First-principles data

* monoclinic TlCuPO4 [C2/c], T/K = 300: r2SCAN κph ∥ a 1.1 W/m-K, phonon thermal conductivity along b 1.5 W/m-K, phonon thermal conductivity parallel to c 0.68 W/m-K
* orthorhombic GeAsTe [Pnna], T/K = 600: r²SCAN+rVV10 κph ∥ a 1.6 W/m-K, phonon thermal conductivity along b 1.5 W/m-K, phonon thermal conductivity parallel to c 0.30 W/m-K
* La2TeS2 [P-3m1], at 600 K: r²SCAN+rVV10 phonon thermal conductivity (κph) 2.3 W/m-K, kL (no isotope scattering) 2.3 W/m-K, phonon thermal conductivity κph in grains of size 100 nm 1.8 W/m-K, phonon thermal diffusivity 1.7 mm²/s, CV 1.36 MJ/(m³ K), anharmonic linewidth/frequency (heat-capacity-weighted, %) 2.9
* cubic Mg6HfO8 [Fm-3m], T/K = 300: r2SCAN phonon thermal conductivity (κph) 8.6 W/m-K, kL (no isotope scattering) 8.7 W/m-K, phonon thermal conductivity κph in grains of size 100 nm 5.5 W/m-K, phonon thermal diffusivity 2.9 mm²/s, CV 3.02 MJ/(m³ K), anharmonic linewidth/frequency (heat-capacity-weighted, %) 2.3
* monoclinic NaErCl4 [P2/c], T/K = 300: r²SCAN+rVV10 phonon thermal conductivity (κph) 0.97 W/m-K, kL (no isotope scattering) 0.98 W/m-K, phonon thermal conductivity κph in grains of size 100 nm 0.80 W/m-K, phonon thermal diffusivity 0.65 mm²/s, CV 1.50 MJ/(m³ K), anharmonic linewidth/frequency (heat-capacity-weighted, %) 5.7
* ZrSnO4 [Cmmm], at 300 K: r2SCAN κph ∥ a 24 W/m-K, phonon thermal conductivity along b 26 W/m-K, phonon thermal conductivity parallel to c 39 W/m-K
* tetragonal CuZn2AlTe4 [I-42m], T/K = 300: r²SCAN+rVV10 phonon thermal conductivity (κph) 12 W/m-K, kL (no isotope scattering) 13 W/m-K, phonon thermal conductivity κph in grains of size 100 nm 4.7 W/m-K, phonon thermal diffusivity 8.7 mm²/s, CV 1.43 MJ/(m³ K), anharmonic linewidth/frequency (heat-capacity-weighted, %) 1.0
* Ba2ZnSe3 [Pnma], at 300 K: r²SCAN+rVV10 phonon thermal conductivity (κph) 1.5 W/m-K, kL (no isotope scattering) 1.5 W/m-K, phonon thermal conductivity κph in grains of size 100 nm 1.2 W/m-K, phonon thermal diffusivity 1.1 mm²/s, CV 1.37 MJ/(m³ K), anharmonic linewidth/frequency (heat-capacity-weighted, %) 1.7
* beta-GaS [P63/mmc], T/K = 300: r²SCAN+rVV10 phonon thermal conductivity (κph) 27 W/m-K, kL (no isotope scattering) 29 W/m-K, phonon thermal conductivity κph in grains of size 100 nm 12 W/m-K, phonon thermal diffusivity 16 mm²/s, CV 1.72 MJ/(m³ K), anharmonic linewidth/frequency (heat-capacity-weighted, %) 0.49 [experiment: thermal conductivity = 10 W/(m K) (single crystal, in the basal plane, 295 K, steady-state heat flow)]
* triclinic VO2 [P-1], T/K = 600: r²SCAN+U phonon thermal conductivity (κph) 2.6 W/m-K, kL (no isotope scattering) 2.6 W/m-K, phonon thermal conductivity κph in grains of size 100 nm 2.4 W/m-K, phonon thermal diffusivity 0.76 mm²/s, CV 3.39 MJ/(m³ K), anharmonic linewidth/frequency (heat-capacity-weighted, %) 7.0
* cubic TiFeIrAl [F-43m], T/K = 300: r2SCAN phonon thermal conductivity (κph) 27 W/m-K, kL (no isotope scattering) 28 W/m-K, phonon thermal conductivity κph in grains of size 100 nm 14 W/m-K, phonon thermal diffusivity 9.7 mm²/s, CV 2.77 MJ/(m³ K), anharmonic linewidth/frequency (heat-capacity-weighted, %) 0.28
* tetragonal BaHg2O2Cl2 [P4/mbm], T/K = 300: r2SCAN phonon thermal conductivity (κph) 1.1 W/m-K, kL (no isotope scattering) 1.1 W/m-K, phonon thermal conductivity κph in grains of size 100 nm 0.87 W/m-K, phonon thermal diffusivity 0.64 mm²/s, CV 1.71 MJ/(m³ K), anharmonic linewidth/frequency (heat-capacity-weighted, %) 4.5
* EuMg2Sb2 [P-3m1], at 300 K: r²SCAN+rVV10 phonon thermal conductivity (κph) 6.3 W/m-K, kL (no isotope scattering) 6.5 W/m-K, phonon thermal conductivity κph in grains of size 100 nm 4.1 W/m-K, phonon thermal diffusivity 4.7 mm²/s, CV 1.36 MJ/(m³ K), anharmonic linewidth/frequency (heat-capacity-weighted, %) 0.77 [experiment: thermal conductivity = 3.7 W/(m K) (polycrystal, 304 K, less the electrons' part)]
* tetragonal SrThP2S8 [P42/mbc], T/K = 600: r²SCAN+rVV10 κph ∥ a 0.80 W/m-K, phonon thermal conductivity along b 0.80 W/m-K, phonon thermal conductivity parallel to c 1.2 W/m-K
* orthorhombic Ba3VS5 [Pnma], T/K = 300: r²SCAN+rVV10 phonon thermal conductivity (κph) 0.92 W/m-K, kL (no isotope scattering) 0.93 W/m-K, phonon thermal conductivity κph in grains of size 100 nm 0.74 W/m-K, phonon thermal diffusivity 0.66 mm²/s, CV 1.40 MJ/(m³ K), anharmonic linewidth/frequency (heat-capacity-weighted, %) 3.7
* trigonal MgSnTeO6 [P321], T/K = 300: r2SCAN phonon thermal conductivity (κph) 8.5 W/m-K, kL (no isotope scattering) 8.7 W/m-K, phonon thermal conductivity κph in grains of size 100 nm 4.6 W/m-K, phonon thermal diffusivity 3.3 mm²/s, CV 2.59 MJ/(m³ K), anharmonic linewidth/frequency (heat-capacity-weighted, %) 1.1